Calculated properties

Within GGA-PBEsol, a (110) surface slab of BeFeNiSi (about 8 Å thick, with Mg for the outermost Be) (remark: doubtful) is found to have a largest atomic spin magnetic moment of 0.829 Bohr magnetons.
rhombohedral Bi2RuScO6 (R3) was studied in GGA-PBEsol, where its largest atomic spin magnetic moment equals 0.742 Bohr magnetons.
Nb substituting for Ti (site 2 of 3) in TiSiC2 (P3m1) (1 in 12) was studied in GGA-PBEsol, where its largest atomic spin magnetic moment equals 0.067 Bohr magnetons.
As measured, NaCrS2 (R-3m) has an ordered moment of 2.48 μB (for Cr, powder neutron diffraction). O3-type NaCrS2 was studied in mBJ, where its largest atomic spin magnetic moment equals 2.823 Bohr magnetons.
Within r²SCAN, a (001) film of MnTe2 (about 8 Å thick, with Ti for the outermost Mn) is found to have a largest atomic spin magnetic moment of 3.542 Bohr magnetons.
N substituting for O (site 1 of 2) in NaO (P31m) (1 in 18) was studied in r²SCAN (remark: doubtful), where its largest atomic spin magnetic moment equals 0.488 Bohr magnetons.
When CuCrS2 (R3m) is measured, the ordered moment is 2.37 μB (for Cr, by neutron diffraction). Within LAK, rhombohedral CuCrS2 (R3m) is found to have a largest atomic spin magnetic moment of 3.082 Bohr magnetons.
The (100) surface of CsMoFeP2 (I-4m2) (3.9 Å film) was studied in GGA-PBE (remark: doubtful), where its largest atomic spin magnetic moment equals 2.293 Bohr magnetons, its density of states within about 0.2 eV of the Fermi energy equals 0.809 states/eV per atom and its spin polarisation of the electronic states near the Fermi level equals 10.32 %.
Within GGA-PBEsol, a trigonal MgMnMo2N4(11-20) slab (P-3m1) (7.1 Å film) (remark: doubtful) is found to have a largest atomic spin magnetic moment of 2.603 Bohr magnetons.
tetragonal Ca2TiMnO6 (P4/mmm) was studied in WC, where its largest atomic spin magnetic moment equals 2.534 Bohr magnetons.
Within GGA-PBEsol, Mo_{Ti} (site 2 of 2) in orthorhombic LiTi2O4 (Imm2) (1 in 10) (remark: doubtful) is found to have a largest atomic spin magnetic moment of 0.569 Bohr magnetons.
Zn replacing B in calcite lutetium orthoborate (R-3c) (25% Zn) was studied in LAK, where its largest atomic spin magnetic moment equals 0.280 Bohr magnetons.
Neutral v_{In} in trigonal ordered In0.25Ga0.75S (P3m1) (32-atom cell) was studied in r²SCAN, where its largest atomic spin magnetic moment equals 0.223 Bohr magnetons.
Within LDA, HfZrV2S8 (P1) is found to have a largest atomic spin magnetic moment of 1.145 Bohr magnetons.
As measured, GeCrTe3 (R-3) has an ordered moment of 3 μB (layered van der Waals crystal, ferromagnetic, single crystal, for Cr, 10 K, magnetization). Within LDA+U, GeCrTe3 (R-3) is found to have a largest atomic spin magnetic moment of 3.450 Bohr magnetons.
Within GGA-PBE, a monoclinic MgMnS2(010) slab (Cm) (3.6 Å film) (remark: not the ground state) is found to have a largest atomic spin magnetic moment of 4.153 Bohr magnetons.
Within r²SCAN, vanadium at the Sn position in monoclinic SnGe2O6 (C2/c) (1 in 4) (remark: doubtful) is found to have a largest atomic spin magnetic moment of 0.750 Bohr magnetons.
Within HSE06, EuTiO3 (I4/mcm) is found to have a largest atomic spin magnetic moment of 6.682 Bohr magnetons.
Measurements on CrCl3 (R-3) find an ordered moment of 2.86 μB (single crystal, for Cr, 5.5 K, single-crystal neutron diffraction). Within HSE06, rhombohedral CrCl3 (R-3) is found to have a largest atomic spin magnetic moment of 3.007 Bohr magnetons.
Within LDA, tetragonal HgMnTe2 (P-4m2) is found to have a largest atomic spin magnetic moment of 4.362 Bohr magnetons.
The (11-20) surface of RbGdSe2 (R-3m) (6.3 Å film) was studied in GGA-PBEsol, where its largest atomic spin magnetic moment equals 6.770 Bohr magnetons.
ScBi2FeO6 (R3) was studied in rev-vdW-DF2+U (remark: not the ground state), where its largest atomic spin magnetic moment equals 4.230 Bohr magnetons.
Experiment gives Mn2V2O7 (alpha, triclinic, P-1) an ordered moment of 5.19 μB (single crystal, for Mn, 4 K, single-crystal neutron diffraction refinement). thortveitite-type Mn2V2O7 was studied in GGA-PBE, where its largest atomic spin magnetic moment equals 4.231 Bohr magnetons.
Within GGA-PBE, In substituting for Pb (4-fold site) in PbHfO3 (Pbam) (1 in 8) is found to have a largest atomic spin magnetic moment of 0.674 Bohr magnetons.